Computed values

formula & symmetry & case & method & remark & result & expt. \\
\hline
trigonal Cu2 Pd1 Te6 & No. 162 & - & PBEsol+DMFT & - & largest paramagnetic-state d-shell local moment at long times 0.009 Bohr magnetons; largest instantaneous d-electron local moment 0.811 Bohr magnetons; ratio of the quasiparticle effective mass to the band mass 1.005 & - \\
orthorhombic C₂H₆I₅SeTa & No. 36 & - & DFT (LDA) & doubtful & direction-averaged hole mass mh (harmonic mean) 1.893 m₀ & - \\
wurtzite indium phosphide & No. 186 & (101̄0) biaxial strain, ε = -1.6% & GFN1-xTB (tight binding) & - & atomic volume 26 Å³/atom & unstrained InP (F-43m): volume 25.27 Å³/atom (diffraction) \\
hexagonal hafnium monosulfide & No. 194 & - & DFT-HSE06 & - & elastic Debye temperature θD 423.4 K & - \\